VNbO4 in P-421m, spins alternating (100) planes; GGA-PBE; cell volume per atom: 11.1 Å³/atom
ZrN in P63/mmc, -1% biaxial strain in the (11-20) plane; r²SCAN; cell volume per atom: 11.9 Å³/atom; vs observed: unstrained ZrN (Fm-3m): volume = 11.99 Å³/atom (diffraction)
AgCuIn$_{2}$Se$_{4}$ in Fmm2, No. 42; GGA-PBE; cell volume per atom: 27.1 Å³/atom
VCrMo2N4 in P-3m1, -3.6% isotropic strain within the (0001) plane; GGA-PBE (remark: doubtful); cell volume per atom: 8.8 Å³/atom
Ga$_{2}$AlP$_{2}$As in P3m1, No. 156; SCAN; cell volume per atom: 21.3 Å³/atom
wurtzite InP, uniaxial strain ε = +3.6% along [0001]; GFN1-xTB (tight binding); cell volume per atom: 27.2 Å³/atom; vs observed: unstrained InP (F-43m): volume = 25.03 Å³/atom (diffraction)
In4GaN5 in R3m; r²SCAN; cell volume per atom: 14.8 Å³/atom
Li$_{3}$Ag in Fm$\bar{3}$m, No. 225; GGA-PBE; cell volume per atom: 16.9 Å³/atom
Y2AlSi2 in Immm, -0.75% biaxial strain in the (001) plane; PET-OMat-S (machine-learned potential); cell volume per atom: 20.2 Å³/atom; vs observed: unstrained Y2AlSi2 (Immm): volume = 20.17 Å³/atom (diffraction)
CuSnO$_{2}$ in P4mm, No. 99, biaxial ε$_{∥}$ = +1%, (001) plane; LDA; cell volume per atom: 14.7 Å³/atom
WSe$_{3}$ in Pm$\bar{3}$m, No. 221; r²SCAN; cell volume per atom: 29.5 Å³/atom
In4NPAs2 in Cm; PET-OMat-S (machine-learned potential); cell volume per atom: 24.9 Å³/atom